Calculated properties

| formula | space group | system | measured | method | volume [Å³/atom] |
|---|---|---|---|---|---|
| MgLa2Zn3Al4 | P-4m2 | - | - | r²SCAN+SOC | 20.8 |
| ScInO$_3$ | #148 | - | - | MACE-MPA-0 (machine-learned potential) | 13.5 |
| Cs$_2$PoI$_6$ | #225 | biaxially strained by +1.5% in the (110) plane | unstrained Cs2PoI6 (Fm-3m): volume 45.52 Å³/atom (diffraction) | PBEsol | 45.6 |
| Co$_3$NP | #63 | - | - | MACE-MPA-0 (machine-learned potential) | 9.5 |
| C$_3$I$_3$N$_3$ | #167 | - | - | HSE06+D3(BJ) | 21.4 |
| Cs$_3$RhF$_6$ | #148 | - | - | r2SCAN | 21.3 |
| Al7As4Sb3 | R3 | +0.8% uniaxial strain along [0001] | - | HSE06 | 25.6 |
| YGe2 | P6/mmm | - | - | r2SCAN | 21.5 |
| CaCuBi | #62 | - | - | SOGGA | 22.8 |
| Sn$_3$S | #25 | - | - | PBEsol | 26.1 |
| Ga | R-3m | - | Ga (Cmcm): volume 18.63 Å³/atom (220 K, diffraction) | BEEF-vdW | 19.6 |
| MgTaAu$_6$ | #123 | biaxially strained by -1.2% in the (100) plane | - | PBEsol | 17.1 |